{"formula": "t-selenium", "xc": "r2SCAN+D3(BJ)", "volume [Å³/atom]": 27.0, "expt.": "volume = 27.26 Å³/atom (diffraction)"}
{"formula": "MgHgSe2", "sg": "R3m", "xc": "DFT-LDA", "lowest optical phonon at the zone centre (negative if imaginary) [cm⁻¹]": 31.47}